We ran r2SCAN+D3(BJ)-ATM on KNbO3 [Amm2] (-1.6% biaxial strain in the (010) plane) and found that its lowest optical phonon frequency at Γ (imaginary shown as negative) is 158.4 cm⁻¹, its ε∞ (isotropic average) is 4.966 and its directionally averaged long-wavelength refractive index is 2.228. When unstrained KNbO3 (Amm2) is measured, the electronic permittivity is 4.69 and the refractive index is 2.33 (at 633 nm).
When cesium rubidium potassium hydride (CsRb2KH4) [P4/mmm, tetragonal] (-1.5% biaxial strain in the (001) plane) is calculated with r2SCAN, the lowest optical phonon frequency at Γ (imaginary shown as negative) is 38.82 cm⁻¹.
We ran r2SCAN on HfRh2Pt intermetallic [P4/mmm, tetragonal] (remark: without LO-TO splitting) and found that its highest phonon wavenumber at q = 0 (without LO–TO splitting) is 208 cm⁻¹.
When Pb2Sb2O7 [Imma] is calculated with r2SCAN+rVV10, the volume is 13.9 Å³ per atom. As measured, Pb2Sb2O7 (Fd-3m) has a volume of 12.78 Å³/atom (diffraction).
When AlAsO4 (aluminium arsenate) [P2_1, monoclinic] is calculated with HSE06, the ρ_calc is 2.692 g/cc, the average nearest-neighbor distance ⟨dNN⟩ is 1.673 angstrom, the lattice constant a is 5.162 angstrom, the lattice constant b is 8.707 angstrom, the lattice parameter c is 5.234 angstrom and the interaxial angle β in the conventional cell is 119.5 degrees. As measured, AlAsO4 (P3121) has a density of 3.25 g/cm³.
When strontium calcium lithium nitride (SrCa2LiN) [P4/mmm, tetragonal] is calculated with PET-OMAD-S (machine-learned potential), the bulk modulus is 37 GPa.
When Ca3NiAl3Si2 [P-62m] is calculated with PBEsol, the formation energy per atom is -0.48 eV/atom.
We ran MACE-MPA-0 (machine-learned potential) on Mg2Si2PSbAs2 [C2, monoclinic] (-3% biaxial strain in the (001) plane) and found that its strain energy Es is 13.56 meV atom⁻¹ and its average in-plane stress (tensile positive) is -2.906 GPa.